DFT results

compound & space group & case & functional & remark & magnetization M [Bohr magnetons per atom] & observed \\
\hline
Co5 V1 & #65 & - & DFT (PBEsol) & doubtful & 0.74 & - \\
N3 Ta1 V2 & #123 & on the lattice of TaNb2N3 & r2SCAN meta-GGA & - & 0.28 & - \\
Ga1 Ni1 Pt2 & #123 & +2.25% shear strain between [001] and [100] & HSE12s & doubtful: the cells may be in different spin or electronic states, so their differences needn't come from the stated change & 0.42 & - \\
W2Cr3Fe & Amm2 & - & AM05 & - & 0.36 & - \\
Br6 Cu2 Mo1 & #148 & +2.4% biaxial strain in the (0001) plane, other dimensions held & r²SCAN+D3(BJ) & - & 0.22 & - \\
NiPt3 & Pm-3m & on the lattice of TaPt3 & DFT (PBEsol) & - & 0.36 & - \\
CeAu2Cd & Fm-3m & - & WC & - & 0.14 & - \\
Mo1 Se4 V1 & #187 & - & DFT-LDA & - & 0.11 & - \\
Hf2 Ti1 V1 & #216 & - & PBEsol+SOC & - & 0.27 & - \\
Br6 Ni1 Pt1 & #148 & - & PBEsol+SOC & not the ground state & 0.25 & - \\
AuCrS2 & R-3m & +1% biaxial strain in the (10-10) plane & r²SCAN50 & - & 0.00 & - \\
DySBr & Pmmn & - & DFT-LDA & - & 1.67 & - \\
L10 MnPd & P4/mmm & +1% biaxial strain in the (001) plane, other dimensions held & HSE06 hybrid DFT & - & 0.00 & - \\
Ge1 Mn1 Rh1 Ru1 & #216 & - & HSE06 hybrid DFT & - & 1.07 & - \\
Br2 Cl4 K2 Mn1 & #139 & - & r²SCAN+rVV10 & - & 0.33 & - \\
Co3 Ni2 Pd1 & #187 & -1.5% biaxial strain in the (11-20) plane, other dimensions held & HSE06 hybrid DFT & doubtful: the run may have ended in a false, metastable or unconverged electronic or spin state & 1.32 & - \\
B2 NiMn & Pm-3m & - & DFT (PBEsol) & - & 2.16 & - \\
Au1 Li1 Ni6 Pt4 & #139 & - & DFT (PBEsol) & - & 0.36 & - \\
Ba4LaNd3N4 & I4mm & - & HSE12 & - & 0.76 & - \\
hexagonal CsVCl$_3$ & #194 & - & WC & not the ground state & 0.60 & - \\
cubic perovskite SrFeO$_3$ & #221 & -3% biaxial strain in the (110) plane & LDA+SOC & - & 0.67 & unstrained SrFeO3 (Pm-3m): saturation moment per atom 0.7 μB (in a saturating field, 4 K, pulsed-field magnetization along [111]) \\
B19 TiAu & #51 & - & DFT-LDA & - & 0.11 & - \\
Ag8 Sc2 Ti1 Zr1 & #139 & - & AM05 & - & 0.09 & - \\
Mn$_2$AlB$_2$ MAB phase & #65 & +2% uniaxial strain along [100] & DFT (PBEsol) & - & 0.14 & - \\
Ni1 O3 Zr1 & #148 & - & optB88-vdW & - & 0.40 & - \\
SrTbZn2Ga2 & P-3m1 & - & HISS & - & 1.02 & - \\
Co3 Ga4 Mn1 & #123 & - & optB86b-vdW & - & 0.30 & - \\
Mn1 Pt4 & #87 & - & DFT (PBEsol) & not the ground state & 0.83 & - \\
Ag1 Al2 Co4 Cu1 & #65 & - & optB88-vdW & - & 0.49 & - \\
Sr2Mn2OTe2F2 & I4/mmm & on the lattice of Sr2Mn2OSe2F2 & HISS & - & 0.00 & - \\
antiperovskite Mn3AgN & - & - & r2SCAN meta-GGA & not the ground state & 2.19 & - \\
2H-VSe2 & P63/mmc & - & SCAN & - & 0.33 & - \\